Ca4BiTe2I [I4/mmm], Si substituting for Bi, 1 in 4 | DD-RSH-CAM | cell spin magnetic moment 1 Bohr magnetons | largest on-site spin moment 0.185 Bohr magnetons
Ti4Mo3(010) surface [Cm, No. 8], thickness t = 6.3 Å | DFT (PBEsol) | γ_surf 2.66 J m⁻²
Sb2AsTeS [C2/m, No. 12] | DFT-LDA | electronic DOS in a window of about ±0.4 eV centered on the Fermi energy 0.105 states/eV per atom
α-TiCl3 [R-3, No. 148], two-dimensional structure, number of layers: 2 | DFT-LDA | work function Φ 5.32 eV
Y2NiSi2(001) surface [C2/m, No. 12], thickness t = 8.8 Å | HSE06 hybrid DFT (remark: doubtful: it includes the strain energy of another functional's geometry) | γ_surf 1.25 J m⁻²
Sb3AsSe8 [Cm, No. 8] | r2SCAN meta-GGA | theoretical energy gap 0.69 eV
Mg4PdAl(100) surface [I422, No. 97], thickness t = 16.8 Å | DFT-LDA | electronic DOS in a window of about ±0.2 eV centered on the Fermi energy 0.450 states/eV per atom
NbTi2SiC4 [P3m1] | rMS-RPBEl | electronic DOS in a window of about ±0.2 eV centered on the Fermi energy 0.454 states/eV per atom
Ta8Ir [I4/mmm, No. 139], neutral Ir-on-Ta antisite (14-fold site), cell size N_atoms = 27 | HSEsol | electronic DOS in a window of about ±0.4 eV centered on the Fermi energy 0.669 states/eV per atom
MgCN2 [R-3m, No. 166] | mBJ | hole eff. mass (directional harmonic avg.) 1.308 m_0
BaRu2As2, (101) film, about 8 Å thick (on the ordered crystal's own axes), with Sb for the outermost As | r2SCAN meta-GGA | electronic DOS in a window of about ±0.2 eV centered on the Fermi energy 0.859 states/eV per atom
YPdAuAg(100) surface [I-4m2, No. 119], thickness t = 8.3 Å | MS1 | work function Φ 3.74 eV
YSc4InN6 [P3m1, No. 156] | DFT-LDA | theoretical largest spacing between adjacent energy levels near the Fermi level 0.291 eV | theoretical highest occupied to lowest unoccupied eigenvalue gap 0.291 eV
ZrSe2(100) surface [Pca21, No. 29], thickness t = 13.3 Å | LAK | electron affinity (EA) 3.24 eV [lab value: ZrSe2 (P-3m1): electron affinity 5.02 eV ((001) face, photoemission threshold minus known band gap)]
Y8Ru [P-62m, No. 189] | r2SCAN meta-GGA | cell length a 9.081 Å | length of lattice vector c 3.785 Å
MgHfPtZn [F-43m, No. 216], substitutional Al on the Pt site, x_Al = 25% | r2SCAN meta-GGA | cell length a 6.502 Å | ⟨d⟩ from the doped site to its 8 NNs 2.862 Å | lattice volume change on a per-atom basis 1.834 %
Ru2Co2NiAl5 [Amm2] | HSE12s | theoretical energy gap 0.00 eV
Mg3HfZr2Ni3 [Amm2, No. 38] | MVS | theoretical energy gap 0.00 eV
GaAlNP [Cm, No. 8], substitutional Te on the P site (site 2 of 3), on 1 of 9 sublattice sites | HSE06 hybrid DFT | theoretical largest spacing between adjacent energy levels near the Fermi level 0.618 eV | theoretical highest occupied to lowest unoccupied eigenvalue gap 0.000 eV
double perovskite Ba2YSbO6 [Fm-3m], Mo substituting for Sb, 1 in 4 | HSE06 hybrid DFT | theoretical largest spacing between adjacent energy levels near the Fermi level 2.251 eV | theoretical highest occupied to lowest unoccupied eigenvalue gap 1.599 eV | cell spin magnetic moment 1 Bohr magnetons | largest on-site spin moment 0.811 Bohr magnetons
Mn4GeS8(001) surface [F-43m, No. 216], thickness t = 4.6 Å | r2SCAN+rVV10 | net magnetic moment μ 1.23 μB/atom
Cd2HgO3(010) surface [Imm2, No. 44], thickness t = 5.4 Å | HISS+SOC | theoretical energy gap 1.89 eV
CdI2-type CoBr2 | r2SCAN+rVV10 | largest on-site spin moment 2.605 Bohr magnetons [lab value: ordered moment 2.86 μB (for Co, 4.2 K)]
ZrPtSe2Te2 [P3m1, No. 156], substitutional Bi on the Se site (next to 3 Zr), on 1 of 8 sublattice sites | r2SCAN+D3(BJ) | ΔE_sub 2.31 eV
FeCu4Se2S2 [Fmm2, No. 42] | r2SCAN meta-GGA | theoretical energy gap 0.00 eV
SrNi2TeO6 [R3], neutral Ni vacancy (site 2 of 2), 40-atom cell, from the pure elements | r2SCAN+rVV10 | defect formation energy 2.52 eV
Ta6Co7 [R-3m], Zn substituting for Co (6-fold site), 1 in 28 | DFT (PBEsol) | ΔE_sub 0.16 eV
TaN(110) surface [I41md, No. 109], thickness t = 13.3 Å | DFT (PBEsol) | γ_surf 3.31 J m⁻²
MnPt5 [C2/m, No. 12] | r2SCAN meta-GGA (remark: not the ground state) | net magnetic moment μ 0.79 μB/atom
TiZr2N [C2/m, No. 12] | r2SCAN meta-GGA | electronic DOS in a window of about ±0.4 eV centered on the Fermi energy 0.677 states/eV per atom
Ru2RhCoAl4 [R3m, No. 160] | SevenNet-0 (machine-learned potential) (remark: without LO-TO splitting) | highest Γ-point phonon frequency 306 cm-1
KYO2 [P63/mmc], neutral O interstitial, 32-atom cell | DFT (PBEsol) | maximum host-atom displacement Δr_max 0.540 Å